Compound & Space group & System & Functional & Remark & Result & experimental value \\
\hline
orthorhombic NbTaO$_{5}$ & No. 25 & (100) in-plane biaxial strain of +2% & HSE06@PBE & - & theoretical E$_{gap}$ 4.13 eV & - \\
tetragonal Cu$_{2}$HfYSi$_{4}$ & No. 99 & - & DFT-PBE & - & density of states N(E) averaged over approximately E$_{F}$ ± 0.2 eV 0.429 states/eV per atom & - \\
monoclinic CdCa$_{5}$O$_{6}$ & No. 8 & uniaxial strain ε = +1.5% along [100] & DFT-PBEsol & - & longest Ca bond length in the first coordination shell 2.416 Å; average lateral strain -0.447 % & - \\
orthorhombic Pb$_{2}$ZrTiO$_{6}$ (lead zirconate titanate 50/50) & No. 25 & - & WC & doubtful & electron band mass 1.01 m0 & - \\
rhombohedral HfCd$_{2}$GeO$_{6}$ & No. 146 & - & HSE06@PBE & - & theoretical E$_{gap}$ 3.36 eV & - \\
tetragonal Bi$_{4}$Pt & No. 125 & +3.6% [110]/[001] shear strain & WC & doubtful & density of states at the Fermi level 0.465 states/eV per atom & - \\
cubic TiSiO$_{4}$ (titanium orthosilicate) & No. 216 & - & GW (G0W0 from PBEsol) & - & theoretical minimum direct energy gap 7.303 eV & - \\
trigonal LaLuO$_{3}$ (lanthanum lutetium oxide) & No. 156 & - & revPBE & - & volume per atom 15.2 Å³ per atom & - \\
monoclinic Ga$_{4}$As$_{3}$P & No. 8 & -3% (001) biaxial strain, out-of-plane dimension fixed & DFT (LDA) & - & directionally averaged hole effective mass (harmonic mean) 0.170 m0; strain energy 24.06 meV/atom; mean biaxial stress (tension positive) -6.376 GPa & - \\
wurtzite InSb & P63mc & - & DFT (LDA) & - & VRH shear modulus G 21.80 GPa; Young's modulus (Voigt–Reuss–Hill average) 56.53 GPa; ΔE relative to the ZB phase 11.10 meV/atom; Poisson's ratio (Hill) 0.297; Vickers hardness (empirical model) 3.292 GPa; longitudinal acoustic velocity (polycrystalline average) 3.599 km/s & InSb (F-43m): shear modulus = 22.1 GPa (isotropic average of measured elastic constants), Poisson's ratio = 0.298 (isotropic average of measured elastic constants), longitudinal speed of sound = 3.59 km/s (293 K); InSb (zincblende, F-43m): Young's modulus = 61.9 GPa (isotropic polycrystal average), Knoop hardness = 223 kgf/mm² (300 K) \\
tetragonal MoWO$_{6}$ & No. 85 & (001) in-plane biaxial strain of +1.2% & DFT-PBEsol & - & unit-cell edge length a 5.250 Å; lattice constant c 7.962 Å; density 5.687 g/cm³; mean distance to the closest neighbouring atom 1.808 Å; shortest O–X distance (X in the first shell) 1.714 Å; longest O bond length in the first coordination shell 1.902 Å & - \\
Cd3AlGaSnO8 & Cm & +2% biaxial strain in the (010) plane & HSE06@PBE & - & theoretical E$_{gap}$ 1.88 eV & - \\
tetragonal Ga$_{4}$Al$_{3}$As$_{6}$Bi & No. 119 & - & MACE-MPA-0 (machine-learned potential) & - & softest optical mode frequency at q = 0 (negative if unstable) 37.71 cm-1 & - \\
trigonal Al$_{3}$NSb$_{2}$ & No. 156 & (0001) in-plane biaxial strain of -3.6% & MACE-MPA-0 (machine-learned potential) & doubtful: it relaxed to a cell whose proportions differ from the given one's by over 8% & strain energy -0.261 meV/atom; mean biaxial stress (tension positive) 0.635 GPa & - \\
CsCl-type DyMg & - & - & DFT-PBEsol & - & density of states N(E) averaged over approximately E$_{F}$ ± 0.2 eV 8.595 states/eV per atom; average v$_{F}$ 0.425 10⁵ m/s; spin polarization near E$_{F}$ -85.78 %; largest on-site spin moment 4.636 Bohr magnetons & ordered moment = 6 μB (powder, for Dy, neutron diffraction) \\
MoSi2-type AlAu$_{2}$ & No. 139 & 16 GPa & PBE+D3(BJ)-ATM & - & volume per atom 15.0 Å³ per atom & - \\